We ran revPBE on BaAlSiH in P3m1 (under biaxial strain of -1% in the (0001) plane) and found that its cell volume per atom is 21 Å3/atom.
When AuInSn in Cm (+3% biaxial strain in the (001) plane) is calculated with PBEsol, the cell volume per atom is 25 Å3/atom.
We ran PBE on BaFe2S3 in Cmcm (uniaxially strained by +0.75% along [100]) (remark: doubtful) and found that its cell volume per atom is 20 Å3/atom. When unstrained BaFe2S3 (Cmcm) is measured, the volume is 21.70 Å³/atom (diffraction).
We ran PET-MAD-S 1.6 (machine-learned potential) on LiSbSe2 in Cm and found that its cell volume per atom is 24 Å3/atom.
When ordered Sn0.5Ge0.5Te in R-3m (uniaxially strained by -1% along [11-20]) is calculated with PBEsol, the cell volume per atom is 28 Å3/atom.
We ran PET-OMAD-S (machine-learned potential) on MgZn2O3 in Cm (under biaxial strain of -0.75% in the (001) plane) and found that its cell volume per atom is 12 Å3/atom.
When MnNi4 in R-3m is calculated with MACE-MPA-0 (machine-learned potential), the cell volume per atom is 11 Å3/atom.
When ordered Ba0.5Sr0.5TiO3 in Amm2 (under biaxial strain of -1% in the (010) plane) is calculated with CHGNet 0.3.0+D3(BJ) (machine-learned potential), the cell volume per atom is 12 Å3/atom.